First-principles data

* ZrSiS (space group P4/nmm), -1% biaxial strain in the (001) plane: DFT-LDA cell volume per atom 16.0 Å³/atom [lab value: unstrained ZrSiS (P4/nmm): volume 16.86 Å³/atom (diffraction)]
* cubic ordered Al0.25In0.75P (space group P-43m, No. 215): PET-OMat-S (machine-learned potential) formation enthalpy -0.32 eV atom⁻¹